First-principles data

- C$_{26}$H$_{18}$N$_4$Ni [Cmc2$_1$, orthorhombic], under an applied pressure of 2 GPa: revPBE0 (remark: doubtful: the k-mesh, or the interpolation on it, may be too coarse) theoretical direct band gap 2.606 eV
- PtC$_2$O$_4$ [P2$_1$/c, monoclinic]: PBEsol theoretical direct band gap 1.450 eV
- Sr$_2$As$_2$O$_2$Se$_3$ [C2/m, monoclinic], in the Sr$_2$Sb$_2$O$_2$Se$_3$ lattice: B1WC theoretical direct band gap 1.754 eV
- Lu$_2$O$_2$S [P-3m1, trigonal]: HSEsol theoretical direct band gap 4.194 eV; vs experimental value: optical gap 4.48 eV (at an unstated temperature, by diffuse reflectance, on a powder)
- ordered Cd$_{0.25}$Hg$_{0.75}$Te [I-42m, tetragonal], (100) in-plane biaxial strain of +2%: HISS+SOC theoretical direct band gap 0.242 eV, E$_{strain}$ 4.673 meV/atom, average in-plane stress (tensile positive) 0.999 GPa
- bromoform (CHBr$_3$) [P6$_3$, hexagonal], under an applied pressure of 8 GPa: HSE06+D3 theoretical direct band gap 4.570 eV
- Cu$_2$ZrO$_3$ [P2$_1$/m, monoclinic]: HSE06+D3(BJ) theoretical direct band gap 2.977 eV
- C$_6$H$_5$FN$_2$ [P-1, triclinic], under an applied pressure of 4 GPa: LDA theoretical direct band gap 3.377 eV
- CdHfO$_3$ [R-3, rhombohedral], in the ZnHfO$_3$ lattice: r²SCAN theoretical direct band gap 4.313 eV
- Sr$_3$TaN$_3$ [Cmcm, orthorhombic]: DD-PBE0 theoretical direct band gap 1.885 eV
- Li2O [Pnma]: r²SCAN theoretical direct band gap 6.772 eV
- GaAl$_4$P$_4$As [I-4, tetragonal]: DD-r2SCANH theoretical direct band gap 2.910 eV
- Li12As2BiP [Imm2], -3.6% uniaxial strain along [010], other dimensions held: AK13 theoretical direct band gap 2.489 eV
- Sc3InN4 [C2/c], +1.5% biaxial strain in the (001) plane: PBEsol theoretical direct band gap 0.979 eV
- C$_{16}$H$_{10}$O$_4$S$_{10}$ [P-1, triclinic]: r2SCAN+D3(BJ) theoretical direct band gap 0.816 eV
- Bi$_3$SbV$_4$O$_{16}$ [P2, monoclinic], (100) in-plane biaxial strain of +1.6%: HSE06 theoretical direct band gap 3.062 eV